Simulation summary

Bi2 Ga7 P3 Sb2 (R3m) / PET-OMAD-S (machine-learned potential) / lowest optical phonon frequency at Γ (imaginary shown as negative) 22.07 cm^-1
F1 N3 O2 S1 (Cc), at 1 gigapascals / HSE06+D3(BJ) / lowest optical phonon frequency at Γ (imaginary shown as negative) 53.04 cm^-1
Cu3 Sn1 (I4/mmm) / PBEsol / lowest optical phonon frequency at Γ (imaginary shown as negative) 104.9 cm^-1 / ρ_ph(300 K) in the ab plane 5.341 micro-ohm cm / c-axis electron-phonon resistivity at 300 K 6.229 micro-ohm cm / electron-phonon mass enhancement parameter λ 0.260 / electron mean free path at 300 K 17.66 nm; vs measured: Cu3 Sn1 (Cmcm): resistivity 8.93 μΩ cm (polycrystal, 295 K, van der Pauw); Cu3 Sn1 (phase not stated): resistivity 8.93 μΩ cm (298 K)
chalcopyrite-type ZnGeP2, +3.38% [100]/[001] shear strain / PBEsol / lowest optical phonon frequency at Γ (imaginary shown as negative) 92.73 cm^-1